First-principles data

[r2SCAN+U] Na3VO4 (space group Pmn2_1), non-spin-polarized: calculated least direct gap = 4.57 eV
[DFT (r2SCAN)] ZrOs2Si2 (space group I4/mmm): density = 11.13 g/cm³, energy above competing phases = 39 meV/atom, cohesive energy = 6.91 eV/atom, states at Fermi level = 0.36 per eV per atom
[DFT (PBE)] Zr2NbTl (space group Fm-3m): density = 9.27 g/cm³, energy above competing phases = 137 meV/atom, cohesive energy = 5.29 eV/atom, states at Fermi level = 1.00 per eV per atom
[r2SCAN+rVV10] Sr2MgIrO6 (space group I4/m): density = 6.69 g/cm³, energy above competing phases = -76 meV/atom, cohesive energy = 5.42 eV/atom
[DFT (r2SCAN)] Mn2Fe (space group P-3m1): density = 6.97 g/cm³, energy above competing phases = 68 meV/atom, cohesive energy = 3.64 eV/atom, states at Fermi level = 0.80 per eV per atom
[r2SCAN+rVV10] NaZrO(AsO4) (space group C2/c): calculated least direct gap = 3.83 eV
[DFT (PBE)] SrAs3 (space group C2/m): net moment = 0.00 μB per atom
[r2SCAN+rVV10] CrPCl8 (space group C2/c): calculated band gap = 1.95 eV
[r2SCAN+U+rVV10] Li2MnCl4 (space group Imma): energy of formation = -1.88 eV per atom
[a learned potential, on a structure that the potential relaxed and DFT didn't] Li4Ni3W2O11 (space group P1): volume by a learned potential, on a structure that it relaxed and DFT didn't = 9.65 Å³ per atom, formation energy by a learned potential, on a structure that it relaxed and DFT didn't = -2.007 eV per atom, energy above rivals by a learned potential, on a structure that it relaxed and DFT didn't = 52 meV per atom
[DFT (PBE)] BaTaO2N (space group P3121): net moment = 0.00 μB per atom
[DFT (r2SCAN)] EuAg4Sb2 (space group R-3m): energy of formation = -0.37 eV per atom
[DFT (r2SCAN)] CaMnN (space group P4_2/mmc): bulk modulus = 89 GPa
[hybrid DFT (HSE06)] Na2PdH3 (space group P4/mmm): net moment = 0.00 μB per atom
[DFT (r2SCAN)] LaMnFeS4 (space group P4/nbm): energy of formation = -1.41 eV per atom
[r2SCAN+rVV10] antiperovskite Sc3InC: shear modulus = 91.1 GPa, Young's modulus = 212 GPa
[DFT (r2SCAN)] AgSi2P3 (space group Cc): energy of formation = -0.15 eV per atom
[r2SCAN+rVV10] SnGeSi2S8 (space group P-4): volume = 23.5 Å³ per atom
[hybrid DFT (HSE06)] Rb2MgBeF6 (space group Fm-3m): calculated least direct gap = 9.76 eV
[DFT (r2SCAN)] CaWO4 (space group P2/c): volume = 12.7 Å³ per atom [expt.: CaWO4 (I41/a): volume 13.02 Å³/atom (298 K, diffraction)]
[DFT (r2SCAN)] CrCoSiP (space group P2_1): volume = 11.3 Å³ per atom
[r2SCAN with independent particles and HSE06's gap, at 589 nm] Ga2B3P5O20 (space group C2), gap: HSE06, wavelength: 589, thickness: 500: refractive index at 589 nm, if that lies below the direct gap = 1.57, birefringence at 589 nm, if that lies below the direct gap = 0.011
[DFT (r2SCAN)] LiIO4 (space group P2/c): density = 4.90 g/cm³, energy above competing phases = 112 meV/atom, cohesive energy = 3.09 eV/atom
[DFT (r2SCAN)] Na2SnCl4 (space group Imma): calculated band gap = 3.21 eV
[DFT (PBE)] Gd2HfTaN4 (space group P2/m): net moment = 1.71 μB per atom
[DFT (r2SCAN)] TmHf5NiTe2 (space group Amm2): energy of formation = -0.57 eV per atom
[r2SCAN+U+rVV10] Be2MnO3 (space group Cmc21): density = 3.95 g/cm³, energy above competing phases = 45 meV/atom
[r2SCAN+U] CsAg2FeF6 (space group F-43m): energy of formation = -2.11 eV per atom
[DFT (PBE)] zircon ThGeO4, non-spin-polarized: density = 6.95 g/cm³, cohesive energy = 6.52 eV/atom [expt.: ThGeO4 (zircon (β), I41/amd): density 7.08 g/cm³ (directly measured density)]
[DFT (PBEsol)] MnTiO3 (space group R3c): net moment = 0.00 μB per atom
[DFT (PBE)] MgCO3 (space group Pmmn): net moment = 0.00 μB per atom
[r2SCAN+rVV10] SnO (space group Pca2_1): volume = 19.0 Å³ per atom [expt.: SnO (P4/nmm): volume 18.13 Å³/atom (296 K, diffraction)]